Q: What does GGA-PBE give for Ag₄MgGe [No. 187]?
A: The energy of formation is -0.02 eV/atom.

Task: estimate the r2SCAN meta-GGA result for Mg₄Hg₃O₇ [No. 166].
Answer: energy of formation -1.72 eV/atom

Task: estimate the PBE+U result for K₂Mn₈O₁₇ [No. 12].
Answer: energy of formation -1.76 eV/atom

Task: estimate the r2SCAN meta-GGA result for Ti₃Nb₃Al₂C₄ [No. 164].
Answer: energy of formation -0.83 eV/atom

Task: estimate the r2SCAN meta-GGA result for SnPbZrTiO₆ [No. 44] (remark: doubtful: it includes the strain energy of another functional's geometry).
Answer: energy of formation -2.63 eV/atom

Task: estimate the GGA-PBEsol result for FeNbS₄ [No. 65] (remark: doubtful: it includes the strain energy of another functional's geometry).
Answer: energy of formation -0.72 eV/atom

Q: What does AM05 give for silica [No. 180]?
A: The energy of formation is -2.73 eV/atom.
Experiment gives SiO2 (P3121) a formation enthalpy of -910.9 kJ/mol, or -3.147 eV/atom (298 K, Kubaschewski thermochemical tables).

Task: estimate the r2SCAN meta-GGA result for Sr3WO6 [R-3].
Answer: energy of formation -3.00 eV/atom

Task: estimate the GGA-PBE result for Co₃NiSi₈ [No. 65] (remark: doubtful: it includes the strain energy of another functional's geometry).
Answer: energy of formation -0.44 eV/atom

Q: What does GGA-PBEsol give for a free-standing 2D crystal of bismuth phosphide?
A: The energy of formation is 0.20 eV/atom.

Task: estimate the GGA-PBE result for TiSi4C5 [R3m] (remark: doubtful: it includes the strain energy of another functional's geometry).
Answer: energy of formation -0.21 eV/atom

Q: What does rev-vdW-DF2 give for YInAlN₃ [No. 99] (remark: doubtful: it includes the strain energy of another functional's geometry)?
A: The energy of formation is -0.85 eV/atom.

Task: estimate the GGA-PBE result for InGa3O6 [Cm].
Answer: energy of formation -1.76 eV/atom

Task: estimate the GGA-PBE result for RuTaO₄ [No. 65].
Answer: energy of formation -1.91 eV/atom

Q: What does GGA-PBEsol give for CaCd₂PSb [No. 156]?
A: The energy of formation is -0.48 eV/atom.

Q: What does GGA-PBE give for GeP₂Se₄ [No. 119]?
A: The energy of formation is 0.09 eV/atom.